Simulation summary

Na2SO4 [C2] was studied in r²SCAN, where its cell volume per atom equals 13.6 Å³/atom. Experimentally, Na2SO4 (Cmcm) has a volume of 12.57 Å³/atom (diffraction). BaAu [Pm-3m] was studied in r²SCAN, where its minimum plasma frequency over polarization directions equals 5.41 eV, its solar-weighted absorptance of a planar surface equals 47 %, its plasmonic figure of merit −ε′/ε″ at 633 nm equals 0.29, its reflectance R at λ = 633 nm equals 42 %, its visible light transmission (VLT) at 10 nm film thickness equals 54 % and its reflectance difference between polarizations at 633 nm equals 0 points. Within GW (G₀W₀@r2SCAN), MgGeAs2 [I-42d] (start: r²SCAN) is found to have a theoretical E_g of 1.69 eV. YOsB2 [Pnma] was studied in r²SCAN, where its net spin moment equals 0.00 μB/atom. Within r2SCAN+rVV10, CaTl5PbH [P4/nmm] is found to have a crystal density of 10.06 g cm⁻³, an energy relative to competing phases of 30 meV per atom, a cohesive energy per atom of 2.63 eV atom⁻¹ and a density of states at the Fermi level of 0.29 per eV per atom. Within r²SCAN, AgSn3SbTe5 [R3m] is found to have a cell volume per atom of 31.0 Å³/atom. CdZn [Pnma] was studied in r²SCAN, where its crystal density equals 7.95 g cm⁻³, its cohesive energy per atom equals 1.19 eV atom⁻¹ and its density of states at the Fermi level equals 0.216 per eV per atom. Within GGA-PBEsol, SrZnSi [P63/mmc] is found to have a current spin polarisation (positive for majority spin) of 0.0 %.